Within DFT (PBEsol), Be5HgTe6 (Cm, No. 8) is found to have an ε(0) of 10.4.

Measurements on ClLi (Fm-3m) find a static permittivity of 11.05 (static). B1 ClLi was studied in DFT (LDA), where its ε(0) equals 10.3.

In the lab, unstrained CdTe (zincblende, F-43m) shows a static permittivity of 10.2 (300 K). hexagonal CdTe ((0001)-plane biaxial strain: -3%) was studied in DFT (PBE) (remark: doubtful), where its ε(0) equals 11.9.

Measurements on unstrained SZn (sphalerite, F-43m) find a static permittivity of 8.3 (at 10^12 Hz). 8H-SZn ((0001) plane strained biaxially by -4.5%, remaining dimensions unchanged) was studied in DFT (PBEsol), where its ε(0) equals 8.2.

In experiments on O2Zr (Fm-3m), the static permittivity is 29.3 (cubic). cubic O2Zr was studied in DFT (PBEsol), where its ε(0) equals 40.6.

CdZnS2 (P3m1) (+1.5% uniaxial strain along [1-100]) was studied in DFT (PBE) (remark: doubtful), where its ε(0) equals 10.0.

In experiments on Ge3N4 (phase not stated), the static permittivity is 6.5 (film). Within DFT (PBEsol), Ge3N4 (I-43d, No. 220) is found to have an ε(0) of 12.3.

CuLiS (F-43m, No. 216) (at 4 GPa) was studied in PBEsol+U, where its ε(0) equals 9.3.

Experimentally, AlN (F-43m) has a static permittivity of 8.07 (film, from the ellipsometric dielectric function). 3C-AlN ((111)-plane biaxial strain: +1.5%) was studied in DFT (PBEsol), where its ε(0) equals 8.7.

Experimentally, unstrained CSi (3C, F-43m) has a static permittivity of 9.7 (298 K). β-CSi ((111)-plane biaxial strain: +2%) was studied in DFT (PBEsol), where its ε(0) equals 10.6.

K2PtCl6-type Cl6Rb2Ti was studied in DFT (PBE), where its ε(0) equals 8.6.

Measurements on HfO2 (phase not stated) find a static permittivity of 25 (bulk value). Within DFT (PBEsol), anatase HfO2 is found to have an ε(0) of 12.8.

In the lab, unstrained HfS2 (CdI2 type, P-3m1) shows a static permittivity of 23.1 (in the basal plane, 298 K, from oscillator fit to reflectance, infrared reflectance). 1T-HfS2 ((0001) plane strained biaxially by +2%, remaining dimensions unchanged) was studied in PBE+D3(BJ), where its ε(0) equals 30.5.

In the lab, ILi (Fm-3m) shows a static permittivity of 16.85. Within DFT (PBEsol), rock salt ILi is found to have an ε(0) of 13.7.

trigonal F6GeK2 was studied in DFT (PBEsol), where its ε(0) equals 7.5.

Within PBE+D3(BJ), AlPS4 (P-42c, No. 112) ((001) plane strained biaxially by +2.4%, remaining dimensions unchanged) is found to have an ε(0) of 6.0.

Within DFT (PBEsol), Al2As3Ga (P3m1, No. 156) (+1.6% uniaxial deformation along [1-100]) (remark: doubtful) is found to have an ε(0) of 13.2.

Experimentally, unstrained Ba2MgO6W (perovskite, Fm-3m) has a static permittivity of 20 (ceramic, microwave frequency). Within DFT (PBEsol), double perovskite Ba2MgO6W (Fm-3m, No. 225) ((001) plane strained biaxially by +1.6%, remaining dimensions unchanged) is found to have an ε(0) of 25.4.

LiCoOSe (R3m) was studied in DFT (PBEsol) (remark: doubtful), where its ε(0) equals 19.5.

In experiments on unstrained Sr(Ga0.5Ta0.5)O3 (alloy, cubic), the static permittivity is 26.9. Within DFT (PBEsol), double perovskite GaO6Sr2Ta (Fm-3m, No. 225) ((110) plane strained biaxially by +3%, remaining dimensions unchanged) is found to have an ε(0) of 70.5.

In the lab, unstrained Sc2O3 (Ia-3) shows a static permittivity of 14. Within DFT (PBEsol), Sc2O3 (R-3c) (on the lattice of In2O3) is found to have an ε(0) of 34.9.

Al2AsGaP2 (Imm2, No. 44) was studied in DFT (PBEsol), where its ε(0) equals 11.7.

Ga3AlP4 (P-4m2) was studied in DFT (PBEsol), where its ε(0) equals 12.2.

Measurements on MgS (rock salt, Fm-3m) at ambient pressure find a static permittivity of 11. MgS (P63mc, No. 186) (at 3 GPa) was studied in DFT (PBEsol), where its ε(0) equals 6.4.